Calculated properties

V3B4 in Immm, +2% uniaxial strain along [100], other dimensions held; PET-OMat-S (machine-learned potential); frequency of the lowest Γ-point optical mode (negative values denote imaginary frequencies): 235.8 cm-1
BaBi2S4 in Cmcm, on the lattice of SrBi2S4; DFT (r2SCAN); theoretical bandgap energy: 1.21 eV
Rh5Pt in P4/mmm; TPSS; DOS within ~0.2 eV of EF: 1.404 states/eV per atom
NiAu in P4/nmm; PET-OMat-S (machine-learned potential); frequency of the lowest Γ-point optical mode (negative values denote imaginary frequencies): 70.67 cm-1
BeZn4Se3Te2 in Imm2, -1.5% uniaxial strain along [010], other dimensions held; r²SCAN+SOC; energy relative to the unstrained structure: 1.867 meV/atom; applied uniaxial stress (σ > 0 for tension): -1.697 GPa
wurtzite InP, +1.5% shear strain between [11-20] and [0001]; DFT (PBEsol); theoretical direct band gap: 0.644 eV; vs experiment: InP (P63mc): band gap 1.42 eV (nanostructure, 300 K, photoluminescence)
Sr2Ga2Al2TeS7 in Cm, +2.4% uniaxial strain along [100]; hybrid DFT (HSE06); theoretical bandgap energy: 3.78 eV
Ti2MoRu9 in P-3m1; PET-MAD-S 1.6 (machine-learned potential) (remark: without LO-TO splitting); top zone-centre optical mode: 234 cm-1
spinel CdIn2O4 in Fd-3m, +2% biaxial strain in the (110) plane; DFT (r2SCAN); static relative permittivity: 10.9
SrLa2Se2F4 in I4/mmm; DFT (PBEsol); theoretical direct band gap: 1.297 eV
HfIn in P21/m; DFT (r2SCAN); DOS within ~0.2 eV of EF: 0.741 states/eV per atom; mean Fermi velocity ⟨vF⟩: 4.237 10⁵ m/s; orientationally averaged unscreened plasma frequency: 4.596 eV; directionally averaged resistivity–mean free path product: 11.84 10⁻¹⁶ Ω m²
Ga5P4Sb in I-4m2; DFT (PBEsol) (remark: without LO-TO splitting); top zone-centre optical mode: 366 cm-1